First-principles data

AsBiO6Sr (space group P312, No. 149) by SevenNet-0+D3(BJ) (machine-learned potential) => formation energy per atom -1.64 eV atom⁻¹
Si7Sn (space group Cmm2, No. 35) by PET-OMAD-S (machine-learned potential) => θD from the mean sound velocity 400.6 K
AlCu2Pt (space group Pmm2, No. 25) by optB88-vdW => N(E) within ~0.2 eV of EF 0.345 states/eV per atom, mean carrier speed at the Fermi energy 7.198 10⁵ m/s
AgAl2Cu2Pt3 (space group Fmmm, No. 69) by PET-MAD-S 1.6 (machine-learned potential) => bulk modulus B 168 GPa
CGe2Si3 (space group I-4m2, No. 119), uniaxial [110] strain of -1.2% by PBEsol => wavenumber of the lowest-lying optical phonon at the Brillouin zone centre (negative if imaginary) 81.64 1/cm
HgTe2Zn (space group P3m1, No. 156), +3% equibiaxial strain in (11-20), other strain components zero by Stillinger-Weber (force field) => strain energy Es 17.90 meV per atom, ⟨σ∥⟩ (tension positive) 2.981 GPa
AlB2-type calcium disilicide (space group P6/mmm, No. 191) by PBEsol+U => volume per atom 19.8 Å³/atom; vs measured: CaSi2 (P-3m1): volume = 22.25 Å³/atom (diffraction)
CaRh3SiGe (space group P-6m2) by PBEsol (remark: doubtful) => N(E) within ~0.2 eV of EF 0.299 states/eV per atom